Calculated properties

At the GFN1-xTB (tight binding) level, face-centered cubic Pt shows a volume of 17.3 Å³ per atom. Experiment gives it a volume of 15.08 Å³/atom (diffraction).

At the revPBE level, Hg₄SSeTe₂ (space group P3m1) shows a calculated band gap of 0.00 eV.

At the r²SCAN level, SiO₂ (space group I4/mmm) shows a lattice constant a of 8.941 Å, a lattice constant c of 5.233 Å, a density of 1.908 g/cm³, a mean distance to the nearest neighbour of 1.603 Å, a shortest distance from O to its first shell of neighbours of 1.601 Å and a longest distance from O to its first shell of neighbours of 1.608 Å. In the lab, SiO2 (amorphous) shows a density of 2.27 g/cm³ (300 K).

According to HSE06@PBE, In3GaP3As (space group Pmm2) (+2.4% biaxial strain in the (001) plane, other dimensions held) has a calculated smallest direct gap of 0.898 eV.

At the PET-MAD-S 1.6 (machine-learned potential) level, K₂Na₃I₅ (space group I4/mmm) shows a formation energy of -1.68 eV per atom.

At the r²SCAN level, NbSn₂ (space group Fddd) (same cell size and shape as VSn₂) shows a density of states within about 0.4 eV of the Fermi level of 0.455 states/eV per atom.

According to HSE06, a sheet of InS (+0.8% uniaxial strain in its plane, at right angles to a shortest lattice vector) has a calculated band gap of 2.53 eV.

At the GGA-PBE level, YFe₃AlSi (space group P6₃/mmc) (same cell size and shape as YRu₃AlSi) shows a density of states within about 0.4 eV of the Fermi level of 1.031 states/eV per atom, a spin polarisation near the Fermi level of -47.34 % and a largest spin moment on one atom of 1.840 μB.

At the LDA level, GaAl3As4 (space group P-3m1) (-1.2% biaxial strain in the (11-20) plane) shows a calculated band gap of 0.00 eV. Experiment gives unstrained Ga0.25Al0.75As (alloy, F-43m) a band gap of 2.0 eV (300 K, indirect, Schottky barrier photoresponse).

According to Tersoff (force field), Ge₅Si (space group Imm2) (-2% strain applied along the [100] axis) has a volume of 21.9 Å³ per atom.

According to GGA-PBE, B2 NiMn has a net magnetic moment of 2.21 μB per atom.

At the LDA level, PbSnSeTe (space group P4/mmm) (at 3 GPa) shows a lattice constant a of 4.281 Å, a lattice constant c of 6.027 Å, a density of 8.005 g/cm³, a mean distance to the nearest neighbour of 3.014 Å, a shortest distance from Te to its first shell of neighbours of 3.014 Å and a longest distance from Te to its first shell of neighbours of 3.027 Å.

At the GGA-PBEsol level, Al₂NP (space group R-3m) (uniaxial strain ∥ [1-100]: +1.5%, transverse dimensions constant) shows a density of states within about 0.2 eV of the Fermi level of 0.203 states/eV per atom, a mean Fermi velocity of 8.107 10⁵ m/s, an energy relative to the unstrained cell of 1.233 meV/atom and a uniaxial stress, positive in tension of 2.494 GPa.

According to HSE06@PBE, In₃GaSe₄ (space group Pm) (uniaxial strain ∥ [100]: -3.6%, transverse dimensions constant) has a calculated band gap of 1.24 eV.

At the r²SCAN level, WPO₅ (space group Pnma) (remark: doubtful: it includes the strain energy of another functional's geometry) shows a formation energy of -2.30 eV per atom.

At the GGA-PBE level, Sn₃STe₂ (space group P-3m1) (uniaxial strain ∥ [0001]: +2%, transverse dimensions constant) (remark: without LO-TO splitting) shows a highest zone-center phonon frequency of 167 cm⁻¹.

At the GGA-PBEsol level, YScAlN₃ (space group Amm2) shows a calculated smallest direct gap of 0.354 eV.

According to LDA, α-GaPO₄ (space group P3₁21) has a calculated band gap of 4.21 eV. As measured, GaPO4 (P3121) has a band gap of 7.1 eV.

At the PBE+D3 level, Na₆CdBr₈ (space group Fm-3m) shows a lowest optical phonon at the zone centre (negative if imaginary) of 53.58 cm⁻¹.

At the MACE-MPA-0 (machine-learned potential) level, HfTiN₂ (space group C2/m) (biaxial ε_∥ = +3%, (100) plane) shows an energy relative to the unstrained cell of 25.20 meV/atom and a mean in-plane stress, positive in tension of 12.46 GPa.

According to GGA-PBE, ScInN₂ (space group P-3m1) (-2.4% strain applied along the [0001] axis) (remark: doubtful) has a static dielectric constant of 44.7.

At the GGA-PBEsol level, Re₂S₃Te (space group P3m1) shows a density of states within about 0.2 eV of the Fermi level of 0.802 states/eV per atom and a largest spin moment on one atom of 0.000 μB.

At the LDA level, Ru₃Co₅ (space group Pmm2) (biaxial ε_∥ = -3%, (010) plane) shows a longest distance from Co to its first shell of neighbours of 2.640 Å and a strain normal to the (010) plane of 2.164 %.

At the MACE-MPA-0 (machine-learned potential) level, Ti2CrCN2 (space group P3m1) shows an elastic constant C44 of 167.4 GPa, a Poisson's ratio (Hill average) of 0.246, a longitudinal speed of sound in a polycrystal of 9.075 km/s, a transverse speed of sound in a polycrystal of 5.270 km/s and an elastic Debye temperature of 833.8 K.

According to GGA-PBEsol, Au₃In₂Sb (space group C2/m) has a density of states within about 0.2 eV of the Fermi level of 0.357 states/eV per atom.

At the PBE+D3 level, InGaN2 (space group P3m1) (-3% uniaxial strain along [11-20], other dimensions held) shows a calculated band gap of 0.22 eV. When In0.5Ga0.5N (alloy, wurtzite, P63mc) is measured, the band gap is 1.75 eV (film, 295 K, optical absorption).

According to GGA-PBE, wurtzite CdSe (space group P63mc) has a volume of 29.9 Å³ per atom. As measured, it has a volume of 28.05 Å³/atom (diffraction).

At the AM05 level, PbGeSi₂O₈ (space group P3m1) shows a mean electron effective mass of 0.55 electron masses.

At the MACE-MPA-0 (machine-learned potential) level, CuZnO₂ (space group Cm) shows a formation energy of -1.02 eV per atom.

At the HSE06 level, Al₂TaNbO₈ (space group Imm2) (same cell size and shape as Cr₂TaNbO₈) shows a calculated smallest direct gap of 3.820 eV.

At the rev-vdW-DF2 level, HgPNI2 (space group Amm2) (at 4 GPa) shows a lattice constant a of 3.793 Å, a lattice constant b of 9.770 Å, a lattice constant c of 6.927 Å, a density of 6.461 g/cm³, a mean distance to the nearest neighbour of 2.226 Å and a shortest distance from I to its first shell of neighbours of 3.007 Å.

According to LAK, RuZr₂N₃ (space group P-3m1) (remark: doubtful: it includes the strain energy of another functional's geometry) has a formation energy of -1.15 eV per atom.